First-principles data

tetragonal Ir3B2 (I4/mmm, No. 139) / LDA / V/N: 11.0 Å³/atom
tetragonal tantalum disilicide (I4/mmm, No. 139), non-spin-polarized / r²SCAN+rVV10 / V/N: 14.4 Å³/atom [lab value: TaSi2 (P6422): volume = 14.47 Å³/atom (diffraction)]
monoclinic titanium(III) oxyfluoride (P21/c, No. 14), non-spin-polarized / r²SCAN+D4 / V/N: 11.1 Å³/atom
rhombohedral La3AsS3 (R3c, No. 161) / r²SCAN / V/N: 24.9 Å³/atom
tetragonal CsPdPtGe2 (I4mm, No. 107) / r²SCAN+rVV10 / V/N: 25.9 Å³/atom
rhombohedral Ba3Al2Si2H4 (R-3m, No. 166) / r²SCAN+rVV10 / V/N: 20.7 Å³/atom
hexagonal Sc2Ir3Ga (P63/mmc, No. 194) / r²SCAN / V/N: 16.4 Å³/atom
trigonal Cu4Zn4Sc2S9 (P3m1, No. 156) / r²SCAN / V/N: 18.4 Å³/atom
rhombohedral Ca2Pd3Ge (R-3m, No. 166) / r²SCAN+rVV10 / V/N: 18.4 Å³/atom
Hf2Bi (C2/m) / r²SCAN+rVV10 / V/N: 23.4 Å³/atom
1T-germanium disulfide / r²SCAN+rVV10 / V/N: 19.8 Å³/atom [lab value: GeS2 (I-42d): volume = 22.88 Å³/atom (diffraction)]
cubic CaNb3O3 (Pm-3m, No. 221) / r²SCAN / V/N: 12.5 Å³/atom
monoclinic Ni4B3 / r²SCAN / V/N: 8.3 Å³/atom [lab value: volume = 8.52 Å³/atom (diffraction)]
monoclinic RhCuAs4 (P2/m, No. 10) / r²SCAN+rVV10 / V/N: 17.6 Å³/atom
tetragonal HfGa2 (I41/amd, No. 141) / r²SCAN / V/N: 17.2 Å³/atom [lab value: volume = 17.36 Å³/atom (diffraction)]
orthorhombic Cs6PtTe (Amm2, No. 38) / rev-vdW-DF2 / V/N: 60.7 Å³/atom